{"compound": "Zn2Be3Si5N10", "space_group": "I212121", "method": "r2SCAN", "magnetic moment [μB/atom]": 0.00}
{"compound": "La1 O5 S2 Ti2 Y1", "space_group": "I4mm", "method": "r2SCAN", "static dielectric constant": 61.2}
{"compound": "RbO2", "space_group": "Immm", "method": "HSE06+D3", "volume [Å³/atom]": 19.4, "experiment": "RbO2 (I4/mmm): volume 21.23 Å³/atom (diffraction)"}
{"compound": "Ag2BeSiO4", "space_group": "I-4", "method": "r2SCAN", "density [g/cm³]": 5.92, "energy above competing phases [meV/atom]": 9, "cohesive energy [eV/atom]": 5.13}
{"compound": "zinc-blende BP", "method": "r2SCAN+rVV10", "formation energy [eV/atom]": -0.49, "experiment": "formation enthalpy -115.5 kJ/mol (298 K, fluorine combustion calorimetry)"}
{"compound": "Mg2HfB6", "space_group": "P6/mmm", "method": "r2SCAN", "volume [Å³/atom]": 9.7}
{"compound": "Cr1 F1 K1 Mn1 O4", "space_group": "Pna2₁", "method": "r2SCAN", "formation energy [eV/atom]": -2.26}
{"compound": "La₄Al₃O₁₀ (lanthanum aluminum oxide)", "space_group": "I4/mmm", "method": "r2SCAN", "density [g/cm³]": 6.68, "energy above competing phases [meV/atom]": 46, "cohesive energy [eV/atom]": 6.75, "states at Fermi level [per eV per atom]": 0.14}
{"compound": "intermetallic Y₂Cu₃Zn₈Al₆", "space_group": "R3̄m", "method": "r2SCAN", "magnetic moment [μB/atom]": 0.00}
{"compound": "TlNbSe3", "space_group": "P212121", "system": "temperature: 600, bands: hse06, carriers: electrons, doping: 19", "method": "strained cells' levels (r2SCAN, without spin-orbit coupling)", "electrons' deformation potential [eV]": 1.6}
{"compound": "Ge2AsO6", "space_group": "P42/mnm", "system": "(110) surface", "method": "r2SCAN", "remark": "perhaps lowered by a distortion", "surface energy [J/m2]": 0.39}
{"compound": "intermetallic FeNi(001) surface", "space_group": "I4₁/amd", "method": "r2SCAN", "work function [eV]": 4.61}
{"compound": "Nb2ON2F", "space_group": "Cmmm", "method": "r2SCAN, for the best-conducting or the mean polarisation", "energy of the lowest plasmon for the best-conducting or the mean polarisation [eV]": 1.90}
{"compound": "Be3 P2 Se2", "space_group": "I4₁/amd", "method": "r2SCAN+rVV10", "volume [Å³/atom]": 16.5}
{"compound": "Pd6ZrO8", "space_group": "Fm-3m", "method": "r2SCAN", "volume [Å³/atom]": 14.4}
{"compound": "SrY₃Te₄ (strontium yttrium telluride)", "space_group": "I4/mmm", "method": "r2SCAN", "width of the clear window above the lowest plasmon [eV]": 0.00, "width of the hyperbolic range of photon energy [eV]": 0.00, "chroma C*": 32, "lightness L*": 37, "redness a*": 29, "yellowness b*": -13}
{"compound": "Sc₂FeC₂ (scandium iron carbide)", "space_group": "I4/mmm", "method": "r2SCAN", "largest atomic moment [μB]": 2.71, "magnetisation [T]": 0.00, "size of the spin polarisation at Fermi level [%]": 0.00, "lead of parallel spins over the best other order [meV per magnetic atom]": -57}
{"compound": "InAs", "space_group": "Pa-3", "method": "r2SCAN+rVV10", "volume [Å³/atom]": 25.7, "experiment": "InAs (F-43m): volume 27.79 Å³/atom (diffraction)"}
{"compound": "K₂MnV₂O₇ (potassium manganese vanadium oxide)", "space_group": "P4̄2₁m", "system": "(201) surface plane", "method": "r2SCAN+rVV10", "remark": "perhaps lowered by a distortion", "surface energy [J/m2]": 0.63}
{"compound": "NbVO₄ (niobium vanadium oxide)", "space_group": "C2/m", "method": "r2SCAN+U", "bulk modulus [GPa]": 178}
{"compound": "AlSi2ON3", "space_group": "P21/m", "method": "PBEsol", "magnetic moment [μB/atom]": 0.00}
{"compound": "YAl₂N₃ (yttrium aluminum nitride)", "space_group": "Cmc2₁", "method": "r2SCAN", "remark": "without LO-TO splitting", "highest zone-center phonon [cm-1]": 757}
{"compound": "Li2LuYFe2H12", "space_group": "P-4m2", "method": "r2SCAN", "magnetic moment [μB/atom]": 0.00}
{"compound": "Cs2S2O5", "space_group": "P21/m", "method": "r2SCAN+rVV10", "volume [Å³/atom]": 19.6}